Formula	Symmetry	System	experimental value	Method	Remark	Result
MgBeGe2As4	I-4	-	-	BEEF-vdW	-	CBM effective mass 0.20 m_e
LaYCo	Immm	at 8 GPa	-	r²SCAN	-	lattice parameter along the a axis 3.492 angstrom; lattice constant b 6.739 angstrom; unit-cell edge length c 11.49 angstrom; crystal density 7.041 g cm⁻³; average distance from each atom to its closest neighbor 2.587 angstrom; min. Co–1NN distance 2.497 angstrom
Sc3Y2Al2N7	R-3m	-	-	PET-OMat-S (machine-learned potential)	without LO-TO splitting	highest-frequency Γ mode without LO–TO splitting 662 cm⁻¹
hcp Ru	-	under uniaxial strain of -1% in the [1-100] direction	unstrained Ru (P63/mmc): volume = 13.55 Å³/atom (diffraction)	GFN1-xTB (tight binding)	-	atomic volume 14.0 Å^3/atom
LaAlTe2	P1	-	-	PBEsol	-	lattice parameter along the a axis 4.369 angstrom; lattice constant b 4.398 angstrom; unit-cell edge length c 6.251 angstrom; crystal density 6.211 g cm⁻³; average distance from each atom to its closest neighbor 2.863 angstrom; La–neighbour distance averaged over the 9 closest atoms 3.258 angstrom
Al3InS6	R3	fixed Sc3InS6 cell	-	evGW@r²SCAN	-	calculated minimum direct energy gap 2.363 eV
RhAl	P4/mmm	-	-	r²SCAN	-	atomic volume 13.2 Å^3/atom
BaVPO6	P312	-	-	PBEsol	-	hole effective mass m_h* harmonically averaged over directions 1.312 m_e; Hill-averaged shear modulus G_H 49.15 GPa; VRH-averaged elastic modulus E 130.1 GPa; c11 249.6 GPa; c12 126.2 GPa